First-principles data

| crystal | symmetry | system | theory | remark | result | experimental value |
|---|---|---|---|---|---|---|
| Mg3Zn4Se7 | R3 | - | PET-OMat-S (machine-learned potential) | - | volume 25 Å³/atom | - |
| orthorhombic intermetallic Ru3AuAl4 | Pmmm, orthorhombic | - | PBEsol | - | elastic Debye temperature 488.0 K | - |
| orthorhombic Ca2STe2Zn | Immm, orthorhombic | - | optB88-vdW | - | volume 27 Å³/atom | - |
| zinc-blende BP | - | uniaxial [110] strain of +1% | B1WC | - | theoretical band gap 2.0 eV | unstrained BP (F-43m): band gap = 2.0 eV (300 K) |
| rhombohedral AuSTeY | R-3m, rhombohedral | - | HSE06+D3(BJ) | - | theoretical band gap 0.6 eV | - |
| tetragonal yttrium lutetium aluminum oxide (Y2LuAlO) | P4/mmm, tetragonal | at p = 10 GPa | optB86b-vdW | - | volume 18 Å³/atom | - |
| monoclinic ordered MgSi0.5Ge0.5O3 | C2/m, monoclinic | - | r²SCAN+D3(BJ)-ATM | doubtful: it includes the strain energy of another functional's geometry | formation energy -2.6 eV/atom | - |
| cubic niobium ruthenium boride (NbRu3B) | Pm-3m, cubic | - | r2SCAN | - | density of states within about 0.2 eV of the Fermi level 0.287 states/eV per atom | - |
| MgZnGeSe4 | I-4 | - | PBEsol | - | static dielectric constant 9 | - |
| tetragonal rubidium calcium magnesium antimonide (Rb2CaMgSb2) | P-4m2, tetragonal | - | PBEsol | without LO-TO splitting | highest zone-center phonon frequency 219 cm-1 | - |
| tetragonal intermetallic IrPtSn4 | P4/mmm, tetragonal | (001) plane strained biaxially by +0.8% | SG4 | - | lowest optical phonon at the zone centre (negative if imaginary) 86.77 cm⁻¹ | - |
| GeBi4Te7 | P-3m1 | -1.6% uniaxial strain along [11-20] | HSE06 | - | theoretical band gap 1.0 eV | unstrained GeBi4Te7 (P-3m1): band gap = 0.22 eV (0 K) |
| Pt | - | - | r2SCAN | - | volume 15 Å³/atom | volume = 15.09 Å³/atom (diffraction) |
| monoclinic calcium indium germanide (CaInGe) | C2/m, monoclinic | - | PBEsol | - | volume 24 Å³/atom | - |
| rhombohedral intermetallic LaSr4 | R-3m, rhombohedral | - | PET-OMAD-S (machine-learned potential) | - | shear modulus (Hill average) 16.76 GPa; Young's modulus (Hill average) 37.04 GPa; elastic constant C11 40.81 GPa; elastic constant C12 4.70 GPa; elastic constant C13 1.77 GPa; elastic constant C33 42.67 GPa | - |
| rhombohedral scandium indium sulfide (Sc2InS) | R-3m, rhombohedral | - | r2SCAN | - | phonon-limited resistivity at 300 K 29 μΩ cm | - |
| hexagonal intermetallic ScMg3 | P63/mmc, hexagonal | - | r²SCAN+rVV10 | - | density of states within about 0.2 eV of the Fermi level 0.862 states/eV per atom | - |
| 4H hexagonal Ag | - | (0001) plane strained biaxially by -1% | PBEsol | - | lowest optical phonon at the zone centre (negative if imaginary) 51.44 cm⁻¹ | - |
| trigonal lanthanum titanium tantalum oxide (LaTiTaO6) | P-31c, trigonal | (0001) plane strained biaxially by +1% | HSE06+BSE | doubtful | binding energy of the lowest direct exciton 0.844 eV; energy of the lowest bright exciton 4.380 eV; refractive index at 589 nm with excitons 2.239 | - |
| cubic ordered Ba0.25Sr0.75Mg | Im-3m, cubic | - | PET-OMAD-S (machine-learned potential) | - | bulk modulus 19 GPa | - |
| tetragonal GeP | - | - | HISS | - | density of states within about 0.4 eV of the Fermi level 0.189 states/eV per atom | - |
| hexagonal scandium ruthenium phosphide (Sc6RuP2) | P-62m, hexagonal | - | LDA (VWN) | - | density of states within about 0.2 eV of the Fermi level 1.177 states/eV per atom | - |
| Ba2Ag2AsP | P-6m2 | - | HSE06 | - | bulk modulus 51 GPa | - |
| hexagonal intermetallic CuIn | P63/mmc, hexagonal | uniaxial [1-100] strain of +1.5% | r2SCAN | doubtful: the k-mesh, or the interpolation on it, may be too coarse; without LO-TO splitting | highest zone-center phonon frequency 239 cm-1 | - |